* ordered SrHf0.5Zr0.5O3 (Fm-3m): r2SCANh volume per atom 14.0 Å³/atom
* scandium(III) sulfide (Immm): r2SCAN+rVV10 volume per atom 21.3 Å³/atom
* Hg1 N2 Si1 (Pna21): DFT (r2SCAN) volume per atom 12.2 Å³/atom
* BaLaRh4Si4 (Cmmm): DFT (r2SCAN) volume per atom 18.9 Å³/atom
* Li1 Sn1 (R-3): DFT (r2SCAN) volume per atom 24.4 Å³/atom [experiment: Li1 Sn1 (P2/m): volume 20.53 Å³/atom (diffraction)]
* Mn4 N1 Na4 P3 (Pmmn): DFT (r2SCAN) volume per atom 17.8 Å³/atom
* LaB3O6 (Cc), no spin: DFT (PBE) volume per atom 9.7 Å³/atom [experiment: LaB3O6 (C2/c): volume 10.53 Å³/atom (diffraction)]
* Cr4 Cu1 Fe1 Se8 (F-43m): DFT (r2SCAN) volume per atom 20.4 Å³/atom
* Pt1 Sb1 Te1 (P213): DFT (PBE) volume per atom 24.4 Å³/atom
* Al3 Os2 (I4/mmm): r2SCAN+rVV10 volume per atom 13.6 Å³/atom
* Li2 Mg1 Pb1 (F-43m): DFT (r2SCAN) volume per atom 20.2 Å³/atom [experiment: Li2 Mg1 Pb1 (Fm-3m): volume 19.49 Å³/atom (diffraction)]
* Co3InSnS2 (R-3m): DFT (PBE) volume per atom 15.8 Å³/atom
* Hf1 K2 O4 Sr1 (P2/c): DFT (r2SCAN) volume per atom 16.1 Å³/atom
* barium manganate (I41/amd): DFT (PBE) volume per atom 18.0 Å³/atom [experiment: BaMnO4 (Pnma): volume 15.10 Å³/atom (diffraction)]
* LiScSi (P-62m): DFT (PBE) volume per atom 17.0 Å³/atom
* PdSnF6 (R-3): DFT (r2SCAN) volume per atom 14.1 Å³/atom
* Be2 Os1 (P-62m): DFT (PBE) volume per atom 11.0 Å³/atom
* parakeldyshite (Na2ZrSi2O7): DFT (r2SCAN) volume per atom 12.4 Å³/atom [experiment: volume 12.61 Å³/atom (diffraction)]
* lithium zinc silicate (I-42m): r2SCAN+U volume per atom 10.0 Å³/atom
* Ba2 Nb3 O10 Rb1 (P1): DFT (PBEsol) volume per atom 14.4 Å³/atom
* Cr1 Cs1 F6 Mn1 (Imma): DFT (PBE) volume per atom 16.9 Å³/atom
* Mn3 Pd5 (Cmmm): DFT (PBE) volume per atom 14.9 Å³/atom
* Mn1 O4 Pd3 (Cmmm): r2SCAN+U volume per atom 12.7 Å³/atom
* Eu1 F6 Sc1 (Fm-3m): DFT (r2SCAN) volume per atom 19.2 Å³/atom
* ordered W0.5Mo1.5B (Fmm2): DFT (r2SCAN) volume per atom 12.2 Å³/atom
* C2 Lu1 Ni1 (Amm2): DFT (r2SCAN) volume per atom 11.4 Å³/atom
* Ba1 Cu1 Te3 Y1 (Cmcm): DFT (r2SCAN) volume per atom 31.5 Å³/atom [experiment: volume 30.44 Å³/atom (diffraction)]
* L12 Ni3Ga: r2SCAN+rVV10 volume per atom 11.0 Å³/atom
* CaIn2S4 (Imma): DFT (r2SCAN) volume per atom 24.2 Å³/atom [experiment: CaIn2S4 (Fd-3m): volume 22.33 Å³/atom (diffraction)]
* Be1 F1 H1 (C2/m): r2SCAN+rVV10 volume per atom 10.1 Å³/atom
* As4 Ca1 Rh6 (R-3m): DFT (r2SCAN) volume per atom 15.7 Å³/atom [experiment: As4 Ca1 Rh6 (P-6m2): volume 15.33 Å³/atom (diffraction)]
* Ba2 F1 O3 Tm1 (I4mm): DFT (r2SCAN) volume per atom 18.0 Å³/atom